- KLiO8Cl2 (R-3m), under 5 GPa: PBE0@PBE computed E_g (direct) 9.121 eV
- lead strontium zirconium oxide PbSrZr2O6 (Fm-3m): LDA bulk modulus B 180 GPa
- PbZrO3 (lead zirconate) (Amm2), (010) biaxial strain, ε = -0.5%: PBEsol mean atomic volume 14.4 Å³ per atom; vs experimental value: unstrained PbZrO3 (Amm2): volume = 14.36 Å³/atom (diffraction)
- terbium cobalt phosphide Tb4CoP (P4/mcc): PBE cell parameter a 6.777 angstrom, c 6.288 angstrom
- MgSiO3 (magnesium metasilicate) (Cm): SevenNet-l3i5 (machine-learned potential) (remark: doubtful: it relaxed to a cell whose proportions differ from the given one's by over 8%) formation energy per atom -2.47 eV/atom; vs experimental value: MgSiO3 (α1): formation enthalpy = -1548.9 kJ/mol (298 K)
- scandium copper indium oxide ScCu2InO4 (P-3m1), +2% (0001) biaxial strain, out-of-plane dimension fixed: PBEsol mean NN distance 1.911 angstrom, minimum first-shell distance around Sc 2.151 angstrom, d_max from Sc to its first coordination shell 2.151 angstrom
- Heusler MnPd2Sb (Fm-3m), +1.6% uniaxial strain along [001], other dimensions held: PBEsol net spin moment 1.07 μB per atom; vs experimental value: unstrained MnPd2Sb (Fm-3m): net moment = 1.1 μB/atom
- CsSr2AsCl2 (P-6m2): HSE06@PBE computed E_g (direct) 1.169 eV
- intermetallic TiPtCuAl3 (Amm2): r2SCAN mean atomic volume 14.5 Å³ per atom
- hexagonal germanium dioxide: WC (remark: doubtful) hole effective mass (harmonic mean over directions) 5.221 m₀
- Li2GeMoSe6 (R-3): PET-MAD-S 1.6 (machine-learned potential) elastic tensor component C44 15.37 GPa, Poisson's ratio (Hill) 0.316, longitudinal acoustic velocity (polycrystalline average) 3.708 km/s, polycrystalline transverse sound velocity 1.925 km/s, Debye temperature from elastic wave velocities 235.4 K
- La2AgGe3Si3 (Amm2): PBEsol mean atomic volume 21.0 Å³ per atom
- ordered Sn0.125Si0.375Ge0.5 (R3m), -2.25% (0001) biaxial strain, out-of-plane dimension fixed: SevenNet-l3i5 (machine-learned potential) strain energy 12.65 meV atom⁻¹, mean in-plane stress σ_∥ (positive = tensile) -4.050 GPa
- monoclinic ZrO2 (P21/c): HSE06@PBE computed E_g (direct) 5.678 eV; vs experimental value: smallest direct gap = 5.3 eV (monoclinic, electron energy loss spectroscopy)
- WS2 (tungsten disulfide), 2D form, uniaxial Δa/a_0 = +6%, with a the shortest lattice vector: PBEsol E_vac − E_F 5.79 eV
- intermetallic LaZn5 (P6/mmm): AM05 near-Fermi-level density of states (DOS, window half-width ≈ 0.2 eV) 0.378 states/eV per atom
- zirconium titanium indium nitride ZrTiInN (P-6m2): rSCAN near-Fermi-level density of states (DOS, window half-width ≈ 0.2 eV) 0.495 states/eV per atom
- yttrium scandium aluminum nitride YScAl2N4 (C2): PBEsol0 computed E_gap 2.72 eV
- lanthanum palladium titanium oxide La2PdTi3O10 (I-4m2): PBEsol density ρ 5.976 g/cc, mean NN distance 1.986 angstrom, cell parameter a 3.845 angstrom, c 25.85 angstrom, avg. NN distance at the Pd site (4 neighbors) 1.980 angstrom
- Zn2Cd2SeTe3 (C2): PBEsol computed E_g (direct) 0.766 eV
- NbN (niobium nitride) (P63mc): PBEsol cell parameter a 3.156 angstrom, c 5.976 angstrom, density ρ 6.888 g/cc, mean NN distance 1.971 angstrom, shortest Nb nearest-neighbor distance 1.971 angstrom; vs experimental value: NbN (hexagonal): density = 8.4 g/cm³
- HfTaNb2C4 (P-6m2), -0.75% uniaxial strain along [0001]: SevenNet-0 (machine-learned potential) strain energy 1.335 meV atom⁻¹, σ (uniaxial, tension positive) -4.241 GPa
- intermetallic Co2Pd (P4/mmm), fixed Co2Cu cell: PBEsol mean NN distance 2.340 angstrom, avg. NN distance at the Pd site (10 neighbors) 2.369 angstrom
- ordered Ga0.5Al0.5P (P3m1), under 6 GPa: GFN1-xTB (tight binding) lowest zone-center optical phonon frequency (negative if imaginary) 60.35 cm⁻¹
- intermetallic LuZr (Cm), ε_[010] = -0.8%, uniaxial: PBEsol d_max from Zr to its first coordination shell 3.376 angstrom, strain averaged over the two transverse directions 0.176 %
- hafnium tungsten carbide Hf2W2C3 (R-3m), ε_[0001] = +0.5%, uniaxial: PBE mean atomic volume 12.8 Å³ per atom
- hafnium zirconium nickel phosphide HfZrNiP (Pm): PBEsol near-Fermi-level density of states (DOS, window half-width ≈ 0.2 eV) 0.678 states/eV per atom
- hcp palladium (P63/mmc): RPBE near-Fermi-level density of states (DOS, window half-width ≈ 0.2 eV) 2.505 states/eV per atom, ⟨v_F⟩ 2.177 10⁵ m/s
- SnPtSe4, sheet: rev-vdW-DF2 computed E_g (direct) 1.250 eV
- strontium titanium ruthenium oxide Sr2TiRuO6 (I4/m), (001) biaxial strain, ε = -1.6%: PBEsol (remark: doubtful) spin polarization ratio near the Fermi energy -51.91 %
- intermetallic W4Mo2Ir3Ag3 (Pm), (001) biaxial strain, ε = -1%: r2SCAN mean atomic volume 15.3 Å³ per atom
- barium titanium tin oxide Ba2TiSnO6 (P4/mmm), (001) biaxial strain, ε = +2%: MS2 computed E_g (direct) 2.389 eV